First-principles data

Ni6MnO8 (R-3m, rhombohedral), under biaxial strain of -0.5% in the (0001) plane | PET-OMat-S (machine-learned potential) | E_strain: 0.445 meV/atom | average in-plane stress (tensile positive): -1.478 GPa
Sc3InN4 (P4/mmm, tetragonal), [100] axis strained uniaxially by +1% | PET-MAD-S 1.6 (machine-learned potential) | frequency of the lowest Γ-point optical mode (negative values denote imaginary frequencies): 128.5 cm^-1
WMo2VSe8 (P-6m2) | DFT-PBE | net magnetization: 0.07 μB/atom
LiTaTeO6 (Imma, orthorhombic), at the lattice parameters of LiBiTeO6 | HSE06@PBE | calculated energy gap: 3.82 eV
HgSn2ZnO4 (P4/nmm, tetragonal) | optB86b-vdW | density of states within about 0.4 eV of the Fermi energy: 0.211 states/eV per atom
In2AlP2Sb (Imm2, orthorhombic), [001] axis strained uniaxially by +2% | PBE0@PBE | calculated direct gap Eg,dir: 1.507 eV
RuCoSi4 (R-3m) | MS2 | density of states within about 0.2 eV of the Fermi energy: 0.324 states/eV per atom
β-Sn3N4 (P63/m) | PBE+D3 (remark: without LO-TO splitting) | highest optical phonon frequency at Γ: 729 cm^-1
cubic barium stannate (Pm-3m, cubic) | CHGNet 0.3.0+D3(BJ) (machine-learned potential) | cell volume per atom: 14.4 Å³/atom; vs expt.: volume 13.87 Å³/atom (diffraction)
NbVWS8 (Cm), at 2 GPa | rev-vdW-DF2 | calculated energy gap: 0.00 eV
lanthanum lutetium oxide (R-3c, rhombohedral) | HSE06@PBE | calculated energy gap: 6.29 eV; vs expt.: LaLuO3 (Pnma): optical gap 5.6 eV (at an unstated temperature, on a single crystal)
VPtSe2Te2 (P2/m, monoclinic) | DFT-PBE (remark: doubtful: it includes the strain energy of another functional's geometry) | heat of formation: -0.33 eV atom⁻¹
Ga2InP2Sb (P3m1, trigonal) | DFT-PBE | B0: 57 GPa
W2S3Se, nanosheet, biaxial in-plane strain ε = -1% | DFT-PBE | average distance from each atom to its closest neighbor: 2.432 angstrom | out-of-plane distance between the outermost atoms: 3.325 angstrom | minimum first-shell coordination distance d_min of W: 2.406 angstrom | maximum first-shell W–neighbour separation r_max: 2.541 angstrom
LaScHf2O7 (C2, monoclinic) | DFT-PBEsol | harmonic mean of the directional hole effective masses: 1.596 m0
low quartz (silica) | DFT (r2SCAN) | mass per unit volume: 2.627 g cm⁻³ | average distance from each atom to its closest neighbor: 1.612 angstrom | lattice constant a: 4.925 angstrom | unit-cell parameter c: 5.423 angstrom | minimum nearest-neighbour distance for Si: 1.612 angstrom; vs expt.: density 2.65 g/cm³ (β-quartz (low-temperature, trigonal), 298 K), a = 4.913, c = 5.405 Å (alpha quartz, 298 K, X-ray powder diffraction)
SrCaTi2O6 (I-42m), -3.6% biaxial strain in the (001) plane | DFT (r2SCAN) | harmonic mean of the directional hole effective masses: 0.902 m0 | E_strain: 32.49 meV/atom | average in-plane stress (tensile positive): -13.09 GPa
NbZr2N3 (P-3m1) | DFT-PBEsol | heat of formation: -1.72 eV atom⁻¹
GaAlN2 (Pmn21, orthorhombic) | DFT-PBE (remark: doubtful: it includes the strain energy of another functional's geometry) | total-energy difference E − E(ordered Pm): 3.664 meV/atom
Zr3BiN (Cmcm, orthorhombic) | PET-OMat-S (machine-learned potential) | cell volume per atom: 19.4 Å³/atom
In2ClBr, sheet, +2% biaxial strain in its plane | DFT (r2SCAN) (remark: doubtful) | electron affinity (EA): 2.54 eV
Ga4NPAs2 (Cm, monoclinic) | DFT-PBE | mass per unit volume: 5.028 g cm⁻³ | average distance from each atom to its closest neighbor: 2.208 angstrom | lattice constant a: 12.57 angstrom | length of lattice vector b: 3.825 angstrom | unit-cell parameter c: 6.619 angstrom | β angle of the conventional unit cell: 100.5 degrees
Zr2TiMoSe8 (P2/m, monoclinic) | PBE+D3(BJ) | lattice constant a: 6.152 angstrom | length of lattice vector b: 3.550 angstrom | unit-cell parameter c: 11.96 angstrom | mass per unit volume: 6.091 g cm⁻³ | average distance from each atom to its closest neighbor: 2.586 angstrom | β angle of the conventional unit cell: 90.06 degrees
HfTa2Mo2C5 (C2/m, monoclinic), under +1.5% shear between [100] and [010] | DFT-PBE | density of states within about 0.2 eV of the Fermi energy: 0.303 states/eV per atom | E_strain: 1.908 meV/atom | τ: 3.662 GPa